Formula; Symmetry; Case; Method; Remark; Volume [Å³ per atom]; measured
tetragonal AuRhTa; I4mm, tetragonal; biaxial ε∥ = -1.2%, (001) plane; PET-OMat-S (machine-learned potential); -; 16.4; -
monoclinic molybdenum sesquisulfide; P2₁/m, monoclinic; uniaxial strain ∥ [010]: +0.5%; GFN1-xTB (tight binding); doubtful: it relaxed to a cell whose proportions differ from the given one's by over 8%; 18.8; unstrained Mo2S3 (P21/m): volume = 16.48 Å³/atom (diffraction)
chalcopyrite copper gallium sulfide; -; uniaxial strain ∥ [100]: +1.5%; r²SCAN; -; 18.7; unstrained CuGaS2 (I-42d): volume = 18.75 Å³/atom (diffraction)
Ti2MnRh2CuGa2; P-4m2; -; HSE12+SOC; -; 13.4; -